Computed values

With HSE06+D3, we obtain for a sheet of Ga2Se5 [C2/m, No. 12] (2-layer-thick film) a cleavage energy of 0.20 J/m2.
Calculations on the (010) surface of HfTiGe4 [Amm2] (3.7 Å film) with PBEsol yield a density of states within about 0.2 eV of the Fermi level of 0.913 states/eV per atom.
When bulk CaSnO3 (Pnma) is measured, the band gap is 4.4 eV (powder, diffuse reflectance). Calculations on post-perovskite CaSnO3(110) (slab thickness = 12.0 Å) with HSEsol yield a calculated band gap of 3.19 eV.
Calculations on KNa2BiBr6 [R3, No. 146] with r2SCAN yield a calculated widest gap near the Fermi level of 4.016 eV and a calculated gap between filled and empty levels of 4.016 eV.
With r2SCAN, we obtain for TaRuSi(010) [Pnma, No. 62] (slab thickness = 3.8 Å) a density of states within about 0.2 eV of the Fermi level of 0.727 states/eV per atom.
With WC, we obtain for PdCuGa(100) [I4mm, No. 107] (slab thickness = 6.2 Å) a surface energy of 1.64 J/m2.
With HSE06, we obtain for Ni at the Zr position in m-ZrO2 (1-in-8 replacement) a lattice constant a of 5.120 Å, a lattice constant b of 5.091 Å, a lattice constant c of 5.312 Å, a mean distance from the doped site to its 7 nearest neighbours of 2.081 Å and a change in volume per atom of -2.637 %.
With r2SCAN, we obtain for ZrTaW2C4 [P21/m, No. 11] a formation energy of -0.40 eV/atom.